DFT results

Within PET-OMAD-S (machine-learned potential), CsGaSe$_{2}$ (cesium gallium selenide) (No. 15) is found to have a volume per atom of 33.2 Å^3/atom.

Within MACE-MPA-0 (machine-learned potential), intermetallic TiCo$_{2}$Al$_{2}$ (No. 139) (remark: doubtful: it relaxed to a cell whose proportions differ from the given one's by over 8%) is found to have a volume per atom of 13.5 Å^3/atom.

Mg$_{2}$TaN$_{3}$ (magnesium tantalum nitride) (No. 36) was studied in r²SCAN, where its volume per atom equals 13.2 Å^3/atom.

ZrSeTe (No. 164) was studied in rVV10, where its volume per atom equals 28.5 Å^3/atom.

Within SevenNet-l3i5 (machine-learned potential), CaCdO2 (R-3m) is found to have a volume per atom of 13.9 Å^3/atom.

KLiTe (potassium lithium telluride) (No. 62) was studied in r²SCAN, where its volume per atom equals 29.1 Å^3/atom. When KLiTe (P4/nmm) is measured, the volume is 30.12 Å³/atom (diffraction).

Sr$_{2}$HfO$_{4}$ (strontium hafnium oxide) (No. 55) (under biaxial strain of +3% in the (001) plane) was studied in r2SCAN+D3(BJ)-ATM, where its volume per atom equals 15.4 Å^3/atom.

ordered Ga$_{0.75}$Al$_{0.25}$As$_{0.5}$Sb$_{0.5}$ (No. 160) (ε_[1-100] = -2%, uniaxial) was studied in Hartree-Fock, where its volume per atom equals 26.6 Å^3/atom.

intermetallic AgPt$_{2}$Cu (No. 47) was studied in EAM (force field), where its volume per atom equals 14.2 Å^3/atom.

Within GGA-PBEsol, ordered Ga$_{2}$S$_{2}$Te$_{0.5}$Se$_{0.5}$ (No. 44) is found to have a volume per atom of 24.8 Å^3/atom.

Within MACE-MPA-0+D3(BJ) (machine-learned potential), La$_{2}$Zr$_{2}$O$_{5}$Te$_{2}$ (No. 139) (under an applied pressure of 3 GPa) is found to have a volume per atom of 19.7 Å^3/atom.

lonsdaleite Ge was studied in GFN1-xTB (tight binding), where its volume per atom equals 24.3 Å^3/atom. In experiments on Ge (Fd-3m), the volume is 22.63 Å³/atom (diffraction).

tetragonal GeO$_{2}$ was studied in r2SCAN+D3(BJ)-ATM, where its volume per atom equals 9.3 Å^3/atom. Measurements on it find a volume of 9.26 Å³/atom (diffraction).

ordered RuRh$_{2}$In$_{0.5}$Ga$_{2.5}$ (No. 139) was studied in r²SCAN, where its volume per atom equals 14.0 Å^3/atom.

LaN (lanthanum nitride) (No. 194) was studied in r²SCAN, where its volume per atom equals 18.4 Å^3/atom. In experiments on LaN (Fm-3m), the volume is 18.62 Å³/atom (diffraction).

Sn$_{3}$TeSe$_{5}$ (No. 146) (under biaxial strain of +1.5% in the (0001) plane) was studied in optPBE-vdW, where its volume per atom equals 29.2 Å^3/atom.

Within r²SCAN, intermetallic Ba$_{2}$Cu (No. 38) is found to have a volume per atom of 43.3 Å^3/atom.

Within GGA-PBEsol, Ti3Cu (Fm-3m) is found to have a volume per atom of 14.9 Å^3/atom. Experimentally, Ti3Cu (P4/mmm) has a volume of 15.53 Å³/atom (diffraction).

NbIrPb (F-43m) was studied in r²SCAN, where its volume per atom equals 20.7 Å^3/atom.

Ta2Cu (P21/m) was studied in HISS, where its volume per atom equals 16.1 Å^3/atom.

BaBiAsB$_{2}$O$_{7}$ (No. 146) was studied in MS-PBEl, where its volume per atom equals 14.0 Å^3/atom.

Within r²SCAN, GaAl3P2As2 (Pmm2) is found to have a volume per atom of 21.6 Å^3/atom.

Within GGA-PBEsol, NdGeBi (No. 63) is found to have a volume per atom of 26.0 Å^3/atom.

Within GGA-PBEsol, Ba2TiMnSe6 (P-3m1) (+2.25% biaxial strain in the (0001) plane) (remark: not the ground state) is found to have a volume per atom of 25.0 Å^3/atom.

Within r²SCAN, intermetallic AgHfPd$_{2}$ (No. 123) is found to have a volume per atom of 16.9 Å^3/atom.

Cs$_{3}$PS$_{3}$ (No. 160) (ε_[1-100] = +0.75%, uniaxial) was studied in BLYP (remark: doubtful: it relaxed to a cell whose proportions differ from the given one's by over 8%), where its volume per atom equals 40.4 Å^3/atom.

Within r²SCAN, Na2HgTe (Fm-3m) is found to have a volume per atom of 27.4 Å^3/atom.

ordered YAgSe$_{1.5}$S$_{0.5}$ (No. 8) was studied in GGA-PBEsol, where its volume per atom equals 24.0 Å^3/atom.

Within PET-MAD-S 1.6 (machine-learned potential), Be$_{3}$Zn$_{3}$S$_{5}$Se (No. 156) (under biaxial strain of -2% in the (0001) plane) is found to have a volume per atom of 16.9 Å^3/atom.

Within HSE, Sr$_{2}$CaInO (strontium calcium indium oxide) (No. 123) is found to have a volume per atom of 26.7 Å^3/atom.

Within r²SCAN, Cu2ZnSiS2Se2 (Fmm2) (at 4 GPa) is found to have a volume per atom of 18.6 Å^3/atom.

SnZrI$_{5}$Cl (No. 1) was studied in HSE, where its volume per atom equals 41.1 Å^3/atom.